Simulation summary

compound	space group	case	theory	remark	result	experiment
IrNi3Si4	Cc	-	r²SCAN	-	energy of formation -0.56 eV/atom	-
TiZr4O10	I4/mmm	-	PBEsol	doubtful	mean electron mass 1.42 m_e	-
MnSbO2F2	#15	-	PBE+U	-	largest spin moment on one atom 3.890 μB	-
Fe2Co2Ni	#107	-	EAM (force field)	-	bulk modulus 165 GPa	-
AlSb	#71	-	PBEsol	-	volume 23.3 Å³/atom	AlSb (F-43m): volume 28.86 Å³/atom (diffraction)
In2Ga4As5Sb	P3m1	-	PBE+D3	-	volume 26.1 Å³/atom	-
Heusler FeCo2In	Fm-3m	at 9 GPa	PBE	-	net moment 1.27 μB/atom	-
TaS2	-	2D sheet, in-plane strain: +2%, biaxial	PBE	doubtful	energy relative to the unstrained cell 8.852 meV/atom	-